formula & space group & system & theory & remark & result & observed \\
\hline
O₆V₂Zn & C2/c & - & r2SCAN+U+rVV10 & - & density 3.69 g/cm³; energy above competing phases 19 meV/atom & O6V2Zn (C2): density = 4350 kg/m³ \\
BrI₄Pb₂Rb (0 0 1) surface & I4/mcm & against: water & band alignment in G0W0 (on r2SCAN's bands) & about 0.5 eV less on a face of like energy; the crystal distorts in a learned potential & limiting margin for splitting neutral water by G0W0 at the most stable face 1.04 eV & - \\
Ga₂NV₃ & P4₁32 & - & r²SCAN & - & theoretical band gap 0.00 eV & - \\
Ga2Ta3W3N9 & P31m & - & r²SCAN & - & magnetic moment 0.00 μB per atom & - \\
CuKSe₃Sn & C2/c & - & r2SCAN+rVV10 & - & formation energy -0.70 eV per atom & - \\
GaHf₄N₂PbTl & P3m1 & - & r²SCAN & - & shear modulus 68 GPa; Young's modulus 169 GPa & - \\
C15 LuRh₂ & - & - & r²SCAN & - & formation energy -0.79 eV per atom & - \\
orthorhombic CaNbO₃ & - & - & GGA-PBEsol & - & magnetic moment 0.00 μB per atom & - \\
AsCd₁₁HLi₁₈S₃₉Sn₉ & P1 & neutral cadmium vacancy (VCd), at the Cd-rich extreme & r²SCAN & - & formation energy 0.53 eV & - \\
B₅Bi₃O₁₂ & Pnma & nonmagnetic calculation & HSE06+D3 & - & volume 11.5 Å³ per atom & B5Bi3O12 (Pnma): volume = 11.72 Å³/atom (diffraction) \\
O₄Pb₂Th & I4/mmm & - & vdW-DF-cx & - & volume 17.5 Å³ per atom & - \\
NiPS & P213 & - & r²SCAN & the magnetic order is undecided & largest atomic moment 0.50 μB; magnetisation 0.16 T; size of the spin polarisation at Fermi level 51 % & - \\
Ag₄Ca₂Cl₁₆GeSn₃ & P1 & carriers: holes & HSE06 with spin-orbit coupling where it matters, averaged at 300 K, over all directions & - & mean hole mass in HSE06 0.66 mₑ & - \\
H₃La & Pm3̄m & - & HSE & - & formation energy -0.23 eV per atom & - \\
InSr₄ & Pbcm & - & r²SCAN & - & shear modulus 6 GPa; Young's modulus 17 GPa & - \\
O₁₅Pb₅Ti₄Zr & Cmm2 & neutral oxygen vacancy (VO), at the O-rich extreme & r²SCAN & - & formation energy 5.25 eV & - \\
Cs₄HfIn₄P₈Si & I222 & - & r2SCAN+rVV10 & - & volume 29.4 Å³ per atom & - \\
SbAsSeS2 & Pnma & - & r²SCAN & - & electronic permittivity by r2SCAN 11.37 & - \\
Mo2COS & Cmcm & - & r²SCAN & - & formation energy -0.37 eV per atom & - \\
B₂BiNa₃O₆ & P2₁/c & - & r²SCAN & - & volume 12.1 Å³ per atom & - \\
I₂O₁₂Zn₅ & R3̄ & - & r²SCAN & - & density 6.11 g/cm³; energy above competing phases -14 meV/atom; cohesive energy 3.32 eV/atom & - \\
BiRhS & P213 & - & r²SCAN & - & volume 19.7 Å³ per atom & - \\
CuO₆RhV & P4̄2₁m & - & r²SCAN & - & bulk modulus 211 GPa & - \\
Al₅Co₂₄ & I4̄3m & - & r²SCAN & - & formation energy -0.10 eV per atom & - \\
LiBaAl3N4 & I4/m & - & HSE & - & theoretical band gap 3.29 eV & - \\
BiSr₂ & I4/mmm & compare: mixture & BEEF-vdW & - & formation energy in BEEF-vdW -0.766 eV per atom; spread of the formation energy over BEEF-vdW's ensemble 0.157 eV per atom; spread of the energy above the mixture of its competing phases 25 meV per atom; share of the ensemble in which it lies below the mixture of its competing phases 25 % & - \\
Re₄SV₅ & Cmcm & - & GGA-PBEsol & - & volume 13.4 Å³ per atom & - \\
CoNiO₄Si & Imma & - & r2SCAN+U & - & shear modulus 100 GPa; Young's modulus 260 GPa & - \\
Ir₂O₇Sr₃ (1 0 0) surface & C2/c & - & r²SCAN & on (100), with the saddle 0.91 eV below the gas & barrier to splitting gaseous H2O in r2SCAN 0.00 eV & - \\
HfKO₄Rb & P2₁/c & - & r²SCAN & - & magnetic moment 0.00 μB per atom & - \\
G-phase Ni₁₆Sc₆Si₇ & - & interstitial hydrogen (Hᵢ) & r²SCAN & - & binding energy of one added H atom 1.18 eV; volume that one added H atom takes up -2.3 Å³; change of the cell's net moment with one H atom added -0.94 μB & - \\
FeGa₂Mn (2 2 1) surface & P4/mmm & - & r²SCAN & - & work function 4.32 eV & - \\